Calculated properties

compound, symmetry, case, lab value, functional, remark, result
AlIn3P4 (aluminum indium phosphide), "P-43m, no. 215", +2% uniaxial strain along [110], -, PET-OMat-S (machine-learned potential), -, volume 25 Å³ per atom
W3MoS2Se6, "P3m1, no. 156", "-3% uniaxial strain along [1-100], other dimensions held", -, PET-OMAD-S+D3(BJ) (machine-learned potential), -, "energy relative to the unstrained cell 12.02 meV/atom; uniaxial stress, positive in tension -7.259 GPa"
Cd4SeTe3, P3m1, -, -, bond-order (force field), -, lowest optical phonon at the zone centre (negative if imaginary) 33.96 cm⁻¹
SnO2 (tin oxide), "P6_222, no. 180", -, SnO2 (P42/mnm): volume 11.91 Å³/atom (diffraction), r2SCAN, -, volume 23 Å³ per atom
AlP (aluminum phosphide), "P6_3mc, no. 186", on the lattice of AlAs, -, RPBE+D3, without LO-TO splitting, top optical phonon 375 cm⁻¹
SnGeSi, "Cm, no. 8", +0.8% biaxial strain in the (100) plane, -, PET-OMat-S (machine-learned potential), -, "energy relative to the unstrained cell 1.004 meV/atom; mean in-plane stress, positive in tension 0.796 GPa"
Na2FCl, "P4/mmm, no. 123", -, -, PBE+D3(BJ), -, volume 18 Å³ per atom
gamma-brass Cu5Zn8, -, -1% biaxial strain in the (001) plane, unstrained Cu5Zn8 (I-43m): volume 13.46 Å³/atom (diffraction), PBE, -, volume 13 Å³ per atom
AlBN2, "P-62m, no. 189", -, -, r2SCAN+rVV10, -, volume 11 Å³ per atom
high-pressure rhombohedral KO3Cl, -, -, KO3Cl (P21/m): band gap 8.0 eV (reflection and photoemission yield spectra), GW (G0W0 from PBE), "doubtful: the step to a band edge, which was taken from another method's bands, may not hold here", computed smallest direct gap 8.587 eV
hcp Sr, P63/mmc, -, Sr (Fm-3m): volume 56.32 Å³/atom (diffraction), r2SCAN, -, volume 57 Å³ per atom
α-cristobalite-like CO2, -, -, -, PBE+D3(BJ), -, computed band gap 6.5 eV
InSb (indium antimonide), "P6_3/mmc, no. 194", -, InSb (F-43m): volume 33.98 Å³/atom (diffraction), PET-MAD-S 1.6 (machine-learned potential), -, volume 29 Å³ per atom
MgMnS2 (magnesium manganese sulfide), "R3m, no. 160", -, -, SevenNet-0 (machine-learned potential), not the ground state; without LO-TO splitting, top optical phonon 309 cm⁻¹
VTeF2, "P4/mmm, no. 123", -, -, r2SCAN+rVV10, not the ground state; doubtful, volume 20 Å³ per atom
HfZr2TaO8 (hafnium zirconium tantalum oxide), "Amm2, no. 38", -, -, SevenNet-l3i5 (machine-learned potential), -, lowest optical phonon at the zone centre (negative if imaginary) -34.18 cm⁻¹
NiAs-type MoN, P63/mmc, +3% uniaxial strain along [11-20], unstrained MoN (hexagonal): density 9.18 g/cm³ (theoretical (full) density), PBEsol, -, lattice constant c 5.604 Å; density 9.179 g/cm³; mean distance to the nearest neighbour 2.161 Å; shortest distance from N to its first shell of neighbours 2.161 Å; longest distance from N to its first shell of neighbours 2.171 Å; mean transverse strain -0.724 %
HfZrO4, P21, +1.2% biaxial strain in the (010) plane, -, SevenNet-l3i5 (machine-learned potential), -, "energy relative to the unstrained cell 2.729 meV/atom; mean in-plane stress, positive in tension 3.113 GPa"
ZrSnSSe3, "P3m1, no. 156", -1% biaxial strain in the (0001) plane, -, PBE+D3(BJ), -, "energy relative to the unstrained cell 2.169 meV/atom; mean in-plane stress, positive in tension -1.416 GPa"
InGaO3 (indium gallium oxide), "R3c, no. 161", on the lattice of BiGaO3, "unstrained InGaO3 (β-Ga2O3 type, C2/m): band gap 3.3 eV (approximate)", SCAN, -, computed band gap 1.6 eV
akimotoite (MgSiO3), R-3, -, "C33 382 GPa (ilmenite structure, 298 K), C44 104 GPa (single crystal, Brillouin spectroscopy at room conditions)", PBEsol, -, elastic constant C33 348.0 GPa; elastic constant C44 100.7 GPa
LaSnScTiO6, "F-43m, no. 216", on the lattice of LaSnAlTiO6, -, PBE, -, mean distance to the nearest neighbour 2.070 Å; mean distance from the Sc site to its 6 nearest neighbours 1.987 Å
InAl5P6 (indium aluminum phosphide), "Cm, no. 8", -, -, PBE, -, mean distance from the In site to its 4 nearest neighbours 2.532 Å
BiSbSe2Te, "R3m, no. 160", +1.5% biaxial strain in the (0001) plane, -, PET-OMat-S+D3(BJ) (machine-learned potential), -, "energy relative to the unstrained cell 2.411 meV/atom; mean in-plane stress, positive in tension 0.872 GPa"